Computed values

HSE06, as a correction to r2SCAN+rVV10 run on SnO in P4/ncc, (001) surface finished: ionisation energy by HSE06 = 4.43 eV, electron affinity by HSE06 at the most stable face = 2.98 eV; vs observed: SnO (P4/nmm): ionisation energy = 4.65 eV (film, p-type, measured in air, photoelectron spectroscopy in air), electron affinity = 3.8 eV (printed film about 4 nm thick, UPS)
r2SCAN meta-GGA run on HfGeAs in P4/nmm finished: shear modulus = 72 GPa, Young's modulus = 181 GPa
r2SCAN meta-GGA run on SrB₄O₇ in P2₁2₁2 finished: volume = 8.3 Å³/atom; vs observed: SrB4O7 (Pmn21): volume = 8.42 Å³/atom (diffraction)
r2SCAN meta-GGA run on (NH₄)₂Cd₄ClF₉ in P2₁/m finished: bulk modulus = 59 GPa
r2SCAN meta-GGA run on Zr2VAl3 in P63/mmc finished: net moment = 0.34 μB/atom
r2SCAN+rVV10 run on Ge₂SiSe₄Br₄(010) slab in P222₁ finished: surface energy = 0.12 J/m2
r2SCAN meta-GGA run on silver subfluoride (Ag₂F) finished: volume = 14.8 Å³/atom; vs observed: volume = 14.56 Å³/atom (diffraction)
HSE06+D3 run on magnesium indium telluride (MgIn₂Te₄) in R3̄m finished: net moment = 0.00 μB/atom
r2SCAN meta-GGA run on sodium tantalum nitride (Na₈Ta₉N₁₈) in C2/m, (100) surface plane finished: work function = 4.53 eV
r2SCAN meta-GGA run on erbium tin oxide (Er₂Sn₂O₇) in Fd3̄m, neutral oxygen vacancy, O-rich conditions finished: defect formation energy = 4.02 eV
r2SCAN+rVV10 run on cubic In₂O₃ finished: volume = 13.0 Å³/atom; vs observed: volume = 12.94 Å³/atom (diffraction)
r2SCAN meta-GGA run on HfB₂O₅ in P2₁/c finished: volume = 8.5 Å³/atom